TiSi₃O₈ in No. 71
functional: PBE
electron effective mass m*: 1.56 m0

W₂MoN₃ in No. 156, under biaxial strain of +2% in the (0001) plane, other dimensions fixed
functional: PBE
remark: doubtful
E(ε) − E(0): 15.71 meV atom⁻¹

ordered Zr₀.₁₂₅Ti₀.₈₇₅Si in No. 38, under biaxial strain of -2.4% in the (100) plane, other dimensions fixed
functional: PBEsol
remark: doubtful
E(ε) − E(0): 16.76 meV atom⁻¹

Pb3SSe2 in Immm
functional: r2SCAN
volume per atom: 28.5 A^3/atom

InGa4AlAs6 in R3, on the lattice of InGa4AlP6
functional: PBEsol
mean NN distance: 2.372 Å
average nearest-neighbor distance at the 4-coordinate As site: 2.391 Å

Sb2Hf2O7 in Fd-3m
functional: PBEsol
hole conductivity effective mass (directional harmonic mean): 1.734 m0
G_VRH: 76.98 GPa
VRH Young's modulus: 199.6 GPa
elastic stiffness c11: 277.4 GPa
elastic stiffness c12: 106.1 GPa

K₂La₂Hf₃O₁₀ in No. 139
functional: PBE
crystallographic density Dx: 6.732 g/cc
mean NN distance: 2.168 Å
a: 4.069 Å
c-axis lattice parameter: 31.32 Å
average distance from the Hf site to its first coordination shell: 2.011 Å

Ca₃BeF₈ in No. 65
functional: PBE
remark: doubtful
hole conductivity effective mass (directional harmonic mean): 5.523 m0

In₃Al₃P₄As₂ in No. 8
functional: PET-OMAD-S (machine-learned potential)
K0: 68 GPa

GaInAsSb in P3m1
functional: r2SCAN
volume per atom: 28.7 A^3/atom

Ga6PAs5 in P3m1
functional: PET-OMAD-S+D3(BJ) (machine-learned potential)
lowest Γ-point phonon frequency excluding acoustic modes (imaginary reported as negative): 36.14 cm^-1

SrGa₂TiO₆ in No. 155, using the SrAl₂TiO₆ cell parameters
functional: LDA
electron effective mass m*: 1.12 m0

rock-salt PbSe
functional: r²SCAN+rVV10
volume per atom: 28.8 A^3/atom
experiment: volume = 28.67 Å³/atom (298 K, diffraction)

KScHf₂O₆ in No. 25
functional: r2SCAN
electron effective mass m*: 2.50 m0

Sc2Cr4Si5 in Ibam
functional: PBE
formation enthalpy: -0.54 eV atom⁻¹

InAlO₃ in No. 160
functional: PBE
G_VRH: 86.03 GPa
VRH Young's modulus: 223.0 GPa
elastic stiffness c11: 285.3 GPa
elastic stiffness c12: 140.8 GPa
elastic stiffness c13: 121.4 GPa